Simulation summary

With rev-vdW-DF2, we obtain for boron arsenide (No. 194) a density of 3.886 g/cm³, a mean distance to the nearest neighbour of 1.948 Å, a lattice constant a of 3.375 Å and a mean distance from the As site to its 3 nearest neighbours of 1.948 Å. In the lab, BAs (zincblende, F-43m) shows a density of 5.22 g/cm³ (300 K).
With PBE0, we obtain for LiBiV4O12 (No. 2) (at a pressure of 7.5 GPa) a computed band gap of 3.09 eV.
With LDA, we obtain for TiNbC2 (No. 123) a density of states within about 0.2 eV of the Fermi level of 0.320 states/eV per atom and a mean Fermi velocity of 6.190 10⁵ m/s.
With HSE06@PBE, we obtain for Al3BN4 (No. 8) a computed band gap of 5.15 eV.
Calculations on CaCr2As2O10 (No. 70) with r²SCAN yield a largest spin moment on one atom of 2.370 μB.
With PBEsol, we obtain for Sb3AlPAs3 (No. 6) (lattice parameters set to In3AlPAs3 values) a computed band gap of 0.00 eV.
Calculations on KLaHf2O6 (P4/mmm) (at 1.5 GPa) with PBEsol yield a computed smallest direct gap of 3.600 eV.
With PBEsol, we obtain for 2H-germanium a volume of 22.8 Å³/atom. Experimentally, Ge (Fd-3m) has a volume of 22.63 Å³/atom (298 K, diffraction).